Calculated properties

PBEsol run on V₅B₂Si in I4/mcm finished: E_f = -0.74 eV/atom
PBE+D3 run on Bi₄PO₄I in C2/m (remark: doubtful: it includes the strain energy of another functional's geometry) finished: E_f = -0.84 eV/atom
r²SCAN run on tin hafnium fluoride (Sn₃HfF₁₀) in Pmmm finished: theoretical Eg = 2.49 eV
PBEsol run on tantalum tungsten molybdenum phosphide (TaW₂MoP₄) in Amm2 finished: average volume per atom = 14.5 Å³ per atom
PBEsol run on SiSn in R3m, (0001)-plane biaxial strain: -0.5% finished: DOS near EF (about ±0.2 eV) = 0.139 states/eV per atom, mean in-plane stress σ∥ (positive = tensile) = -0.593 GPa
EAM (force field) run on Fe-Co-Ni compound FeCoNi₂ in Pmmm, (001)-plane biaxial strain: -2% finished: average volume per atom = 10.8 Å³ per atom
SevenNet-l3i5 (machine-learned potential) run on Fe-Pt-Pd compound Fe₂Pt₃Pd₃ in P4mm finished: E_f = -0.19 eV/atom
HSE06@PBE run on Mg₄SSeTe₂ in P4̄2m, (001)-plane biaxial strain: -0.5% finished: theoretical minimum vertical band gap = 2.624 eV
PBE run on InGaAsSb in Pmm2, ε_[100] = +1.2%, uniaxial finished: elastic strain energy = 0.859 meV atom⁻¹, stress along the uniaxial loading direction (positive for tension) = 0.789 GPa
PET-MAD-S 1.6 (machine-learned potential) run on lithium indium germanide (Li₄InGe) in P6̄m2 finished: average volume per atom = 17.0 Å³ per atom
r²SCAN run on manganese mercury telluride (Mn₂HgTe₃) in I4̄m2 (remark: not the ground state) finished: maximum local spin moment = 4.411 Bohr magnetons
LDA run on In₂AsSb in P4̄m2 finished: average volume per atom = 30.6 Å³ per atom
PBEsol run on wurtzite LiF in P6₃mc finished: a = 3.098 Å, unit-cell parameter c = 4.801 Å, crystal density = 2.159 g/cm³, average nearest-neighbor distance ⟨dNN⟩ = 1.864 Å, min. Li–1NN distance = 1.864 Å, maximum distance from Li to its first-shell neighbors = 1.875 Å [lab value: LiF (cubic, Fm-3m): density = 2.635 g/cm³ (293 K)]
r²SCAN run on K₃NaTe₂O₆ in P3̄ finished: average volume per atom = 18.3 Å³ per atom
PBEsol run on cubic perovskite BaPaO₃ finished: magnetization M = 0.20 μB per atom
B3LYP run on barium scandium tantalum oxide (Ba₂ScTaO₆) in Pmm2, uniaxial [100] strain of +3%, laterally clamped finished: theoretical minimum vertical band gap = 3.168 eV [lab value: unstrained Ba2ScTaO6 (Fm-3m): band gap = 4.66 eV (powder, diffuse reflectance)]
PBEsol run on Cd₂MnSeTe₂ in Imm2, ε_biax = -3% in the (001) plane, all other strains zero finished: average nearest-neighbor distance ⟨dNN⟩ = 2.616 Å, min. Mn–1NN distance = 2.475 Å, maximum distance from Mn to its first-shell neighbors = 2.644 Å
PBE run on ScInSi2O7 in C2, +3% uniaxial strain along [010], other dimensions held finished: theoretical Eg = 3.22 eV
PBEsol run on Sn₂GeSi in Pm, ε_[001] = -3%, uniaxial finished: average volume per atom = 27.6 Å³ per atom
LDA run on InSe, sheet finished: a = 3.970 Å, b-axis lattice constant = 10.98 Å, average nearest-neighbor distance ⟨dNN⟩ = 2.626 Å, thickness between the outermost atoms = 3.351 Å
MACE-MPA-0 (machine-learned potential) run on MgZnSe2 in Pmc21 finished: G_Hill = 19.53 GPa, E_Hill = 51.75 GPa, Poisson's ratio (Voigt–Reuss–Hill average) = 0.325, speed of sound (longitudinal, polycrystalline) = 4.321 km s⁻¹, speed of sound (shear waves, polycrystal) = 2.202 km s⁻¹, elastic Debye temperature θD = 249.5 K
PBE run on infinite-layer CaCoO₂ in P4/mmm, ε_[100] = -1.6%, uniaxial finished: electronic density of states at the Fermi level N(EF) = 0.767 states/eV per atom, Fermi velocity averaged over the Fermi surface = 2.764 10⁵ m/s, spin polarisation of the electronic states near the Fermi level = -74.89 %, maximum local spin moment = 1.761 Bohr magnetons, elastic strain energy = 1.982 meV atom⁻¹, stress along the uniaxial loading direction (positive for tension) = -3.102 GPa
LDA run on Co-Pt-Al compound CoPtAl in F4̄3m finished: average volume per atom = 15.4 Å³ per atom
PBE0 run on BaSrHfTiO6 in Pmm2 finished: theoretical Eg = 4.91 eV